Computed values

| formula | space group | case | theory | remark | result | measured |
|---|---|---|---|---|---|---|
| IrPtGe2 (100) | Pmn2_1, orthorhombic | 3.7 Å thin film | SevenNet-0 (machine-learned potential) | - | surface energy γ 0.9 J/m^2 | - |
| CrSiTe3 | R-3, rhombohedral | nanosheet, 2 ML | vdW-DF-cx | - | hole conductivity effective mass (directional harmonic mean) 0.239 m_0; largest on-site spin moment 3.106 μ_B | - |
| Ag2Se | P212121 | (100) surface, 9.0 Å film | TPSS | doubtful: it includes the strain energy of another functional's geometry | surface energy γ 0.2 J/m^2 | - |
| WMoN2 | P6_3/mmc, hexagonal | neutral Mo vacancy, vs. pure elements, 32 atoms/cell | MACE-MPA-0 (machine-learned potential) | - | formation energy E_f 0.7 eV | - |
| Sb4Se3TeS2 | Cm | - | r2SCAN+D4 | doubtful: it includes the strain energy of another functional's geometry | E_f -0.3 eV per atom | - |
| MgZnGeS4 | Imma, orthorhombic | - | MACE-MPA-0 (machine-learned potential) | - | modulus of rigidity (Hill average) 19.27 GPa; Young's modulus (Voigt–Reuss–Hill average) 52.73 GPa; Poisson's ratio (Hill) 0.368; longitudinal sound speed in the polycrystalline material 5.180 km/s; transverse elastic wave velocity in the polycrystal 2.364 km/s; elastic Debye temperature θD 292.3 K | - |
| Hf8C5 | R-3m, rhombohedral | Ti incorporated on the Hf sublattice (3-fold site), site fraction 1/16 | PBEsol | doubtful: it includes the strain energy of another functional's geometry | substitution energy E_sub 0.1 eV | - |
| Hf2MnCo | P4/mmm | (110) surface, 6.6 Å film | LDA (VWN) | doubtful | DOS near EF (about ±0.2 eV) 1.565 states/eV per atom | - |
| cubic AlN (110) | F-43m, cubic | 4.7 Å thin film | PBE | - | surface energy γ 2.3 J/m^2 | - |
| LaSc | P4/mmm, tetragonal | - | r2SCAN | doubtful: the cell and its end members may not have kept one structure | alloy formation energy referenced to the Fm-3m phases of lanthanum and scandium 10.12 meV atom⁻¹ | - |
| Na3BSe3 | C2/c, monoclinic | - | r2SCAN+D3(BJ) | - | E_f -1.0 eV per atom | - |
| LaCuOSe | P4/nmm, tetragonal | - | r2SCAN | - | E_f -2.3 eV per atom | - |
| C54 TiSi2 | Fddd | (100) surface, 4.8 Å film | PBEsol | - | vacuum work function 4.0 eV | TiSi2 (Fddd): work function 3.95 eV |
| SnSSe | P3m1, trigonal | neutral Se vacancy (site 1 of 4), 36 atoms/cell | PBE+D3(BJ) | - | avg. 1NN radial relaxation around the defect (+ outward, − inward) 0.056 Å; displacement d_max of the most displaced host atom 0.584 Å | - |
| Sc3Al2N5 | C2/m | (100) surface, 8.8 Å film | PBEsol | - | ionization potential 4.0 eV | - |
| Pt5NiGe3Si | Amm2, orthorhombic | As incorporated on the Ge sublattice (7-fold site), site fraction 1/9 | LDA | - | DOS near EF (about ±0.4 eV) 0.401 states/eV per atom | - |
| SiGe | P-6m2, hexagonal | Ga incorporated on the Si sublattice (next to 4 Si), site fraction 1/16 | PBE | - | calculated HOMO-LUMO gap 0.000 eV | - |
| Bi2Sb4Se3Te6 | C2/m | - | PBE+D3(BJ) | - | lattice parameter a 21.97 Å; lattice parameter b 4.224 Å; lattice parameter c 10.97 Å; density ρ 6.947 g/cc; nearest-neighbor distance averaged over all atoms 2.993 Å; lattice parameter β (conventional cell) 116.4 ° | - |
| MoCrSiGe | P21 | (001) surface, 4.8 Å film | MACE-MPA-0 (machine-learned potential) | - | surface energy γ 1.6 J/m^2 | - |
| KInGa2 | Fm-3m, cubic | - | MACE-MPA-0 (machine-learned potential) | - | K0 25 GPa | - |
| β-GaS | P6_3/mmc, hexagonal | nanosheet, 3 ML | PBE+D3(BJ) | - | calculated energy gap 1.8 eV | GaS (hexagonal layered, P63/mmc): optical gap 3.02 eV (few layers, film, 2 layers, UV-visible absorption spectroscopy) |
| PtCoOSe (11-20) | R3m, rhombohedral | 4.7 Å thin film | revPBE | - | vacuum work function 4.8 eV | - |
| Li6ZnO4 | P4_2/nmc, tetragonal | Cu incorporated on the Zn sublattice, site fraction 1/4 | PBE | - | lattice parameter a 6.581 Å; lattice parameter c 4.655 Å; mean distance between the dopant and its 4 nearest neighbours 2.007 Å; atomic volume change ΔΩ/Ω0 -0.133 % | - |
| K2Ag2SiGeO6 | C2, monoclinic | Hg incorporated on the Ag sublattice (site 2 of 2), site fraction 1/6 | r2SCAN | - | substitution energy E_sub 1.2 eV | - |
| Pd2TeS3 | - | sheet | HSE06 | doubtful: the step to a band edge, which was taken from another method's bands, may not hold here | electron affinity 3.8 eV | - |
| wurtzite MgSe (11-20) | P6_3mc, hexagonal | 8.4 Å thin film | optB88-vdW | - | ionization potential 6.6 eV | - |
| L10 NiCu (110) | - | 10.5 Å thin film | LDA | - | vacuum work function 5.2 eV | - |
| Al5InP3As3 | P1 | - | PET-OMAD-S (machine-learned potential) | - | modulus of rigidity (Hill average) 35.99 GPa; Young's modulus (Voigt–Reuss–Hill average) 92.56 GPa; max. Γ phonon freq. (computed cell) 426.6 1/cm; mixing energy relative to Al2PAs and In2PAs in the Cm structure 6.214 meV atom⁻¹ | - |
| Nb3Mo4 (001) | C2/m, monoclinic | 7.1 Å thin film | PBE+rVV10L | - | vacuum work function 3.8 eV | - |
| SnSiO4 | P-421m | (100) surface, 6.8 Å film | HSE06@PBE | - | electron affinity 5.4 eV | - |
| MgSc2S4 thiospinel | - | - | r2SCAN | - | E_f -2.1 eV per atom | - |
| Ba2BiTaO6 | C2/m | (010) surface, 6.1 Å film | PBE | - | ionization potential 5.2 eV | - |